DFT results

When CaPbCdO$_2$Cl$_2$ (Cm) is calculated with r²SCAN, the formation energy is -1.9 eV atom⁻¹. We ran HSE on BaCaPd (P21/m) and found that its formation energy is -0.5 eV atom⁻¹. When MgBi2O4 (C2/m) is calculated with DFT-LDA (remark: doubtful: it includes the strain energy of another functional's geometry), the formation energy is -1.9 eV atom⁻¹. When Sn$_2$Si$_3$C$_4$Ge (P3m1) is calculated with PET-MAD-S 1.6 (machine-learned potential), the formation energy is 0.4 eV atom⁻¹. When Al$_5$P$_3$As$_2$ (R3m) is calculated with BEEF-vdW, the formation energy is -0.6 eV atom⁻¹. Experiment gives ScB2 (P6/mmm) a formation enthalpy of -307 kJ/mol, or -1.06 eV/atom (298 K, solute-solvent drop calorimetry). When AlB2-type scandium diboride is calculated with r²SCAN, the formation energy is -0.9 eV atom⁻¹. We ran GGA-PBEsol on In$_6$As$_5$N (P31m) and found that its formation energy is -0.1 eV atom⁻¹. When Ag$_2$LiAsTe$_2$Se$_2$ (C2) is calculated with PET-OMAD-S (machine-learned potential), the formation energy is -0.2 eV atom⁻¹.